Crystal, Space group, Functional, Theoretical energy gap [eV], observed
Ba2BiTaO6, R-3, DD-RSH-CAM with spin-orbit coupling, 3.70, "Ba2BiTaO6 (R-3): band gap = 3.2 eV (film, 40 nm, optical absorption)"
NbNaBr₂Cl₆, "P1̄, #2", DFT-HSE06, 2.47, -
lanthanum manganese oxide, "R3̄c, #167", DFT-HSE06, 0.00, "LaMnO3 (Pnma): band gap = 1.1 eV (approximate, p-type)"
BaAuTl2Bi, Cmcm, DFT-HSE06, 0.00, -